With r2SCAN, we obtain for a (001)-oriented film of NiS (t ≈ 14 Å, outermost S atoms replaced with O) a net spin moment of 0.51 μB/atom.
With r2SCAN, we obtain for the (0 0 1) surface plane of orthorhombic Zn2Mg3O5 (Immm) (22.5-Å-thick slab) a computed minimum direct energy gap of 1.882 eV.
With r2SCAN+D3(BJ), we obtain for a 2D form of monoclinic MoWS2Se2 (Cm) (1-layer) a cleavage energy Ecl of 0.43 J/m².
Calculations on a Ga(Si) center (site 3 of 5) in trigonal SnSi5C4Ge2 (P3m1) (20% Ga doping) with PBE (remark: doubtful) yield a relative change in mean atomic volume of 1.949 %.
Calculations on the (0001) surface plane of beta-Ge3N4 (4.7-Å-thick slab) with PBE+D3 yield an ionization potential of 5.94 eV.
With rev-vdW-DF2, we obtain for a neutral Ga vacancy (site 1 of 3) in InGa3AlP5 (R3m) (40-atom cell) (remark: doubtful: the moment doesn't fit the electron count, so bands are partly filled on this k-mesh) a computed maximum bandgap in the neighbourhood of the Fermi energy of 0.976 eV and a computed energy of the lowest unoccupied state relative to the highest occupied state of 0.000 eV.
Calculations on orthorhombic Sn4Pd (Ccce) with r2SCAN yield a volume per atom of 24.2 A^3/atom. In the lab, it shows a volume of 23.55 Å³/atom (diffraction).
Calculations on a 2D form of 3R-MoSSe (4-layer slab) with rev-vdW-DF2 (remark: doubtful) yield an ionization potential of 3.89 eV.
Calculations on orthorhombic FeNi (Pmma) with PBEsol yield a length of lattice vector a of 4.068 Å, a unit cell dimension b of 2.477 Å, a lattice parameter c of 4.317 Å, a calculated density of 8.746 g/cm3, a nearest-neighbor distance averaged over all atoms of 2.471 Å and a shortest interatomic distance of 2.471 Å. Experimentally, FeNi (tetrataenite, P4/mmm) has a density of 8.28 g/cm³.
Calculations on the (100) surface of RuB2 (Pmmn) (7.1 Å film) with r2SCAN yield a nearest-neighbor distance averaged over all atoms of 1.882 Å, a height difference between the highest and lowest nuclei in the film of 5.573 Å and a shortest interatomic distance of 1.712 Å.
With r2SCAN, we obtain for monoclinic Zn2CdO3 (P2_1) a computed maximum bandgap in the neighbourhood of the Fermi energy of 0.655 eV and a computed energy of the lowest unoccupied state relative to the highest occupied state of 0.655 eV.
With LDA, we obtain for YAlO3 (R-3) a volume per atom of 10.9 A^3/atom. Experiment gives YAlO3 (P63/mmc) a volume of 12.34 Å³/atom (diffraction).
Calculations on a V(Mo)^{×} center (site 2 of 2) in hexagonal MoN (P6_3/mmc) (supercell of 32 atoms, under nitrogen-rich conditions) with r2SCAN yield a defect formation energy of -0.95 eV.
With PBE+D3(BJ), we obtain for a 2D form of trigonal PtAsBr (P3m1) (1-layer) (remark: doubtful) an electron affinity χ of 3.90 eV.
Calculations on a Sb(As)^{×} center in tetragonal Al4AsSb3 (I-42m) (pure-element reservoirs, 32-atom supercell) with LAK (remark: doubtful: it includes the strain energy of another functional's geometry) yield a defect formation energy of 0.86 eV.
Calculations on a V(Hg)^{×} center (3-fold site) in rhombohedral Hg2PBr (R3m) (cell size N_atoms = 28) with PBE yield an average displacement of first-nearest-neighbor atoms away from the defect site of -0.194 Å and a maximum host-atom displacement Δr_max of 0.864 Å.
With PBE, we obtain for Sn2SiGeO8 (Pm) an electron effective mass m* of 0.22 mₑ.
With LDA, we obtain for the (0001) surface plane of beta-Si3N4 (7.3-Å-thick slab) an ionization potential of 6.07 eV.
With r2SCAN, we obtain for a Si(As) center in B3 AlAs (1 of 27 replaced) a length of lattice vector a of 5.680 Å, a ⟨dNN⟩ (dopant site, 4-fold coordination) of 2.430 Å and a relative change in mean atomic volume of 0.138 %.
With PBE+D3(BJ), we obtain for orthorhombic Bi2Se3 (Pnma) a computed maximum bandgap in the neighbourhood of the Fermi energy of 0.865 eV and a computed energy of the lowest unoccupied state relative to the highest occupied state of 0.865 eV. When Bi2Se3 (tetradymite type, R-3m) is measured, the band gap is 0.28 eV.
Calculations on SnGeSe4 (C2/m) with LDA (remark: doubtful: it includes the strain energy of another functional's geometry) yield a formation energy of -0.23 eV/atom.
With r2SCAN+D3(BJ), we obtain for a C(N) center in cubic GaN (1 of 16 replaced) (remark: doubtful: it includes the strain energy of another functional's geometry) a substitutional energy of 3.81 eV.
With PBEsol, we obtain for the (1 0 0) surface plane of tetragonal GaTlTe2 (I4/mcm) (8.4-Å-thick slab) an ionization potential of 5.34 eV.
With PBE+D4, we obtain for the (100) surface of Ca4P2O (I4/mmm) (6.7 Å film) a computed energy band gap of 0.00 eV.